First-principles data

Bi₃Se₄ in R3̄m, -0.8% strain applied along the [11̄00] axis by LDA => volume 27 Å³ per atom [lab value: unstrained Bi3Se4 (R-3m): volume = 29.67 Å³/atom (diffraction)]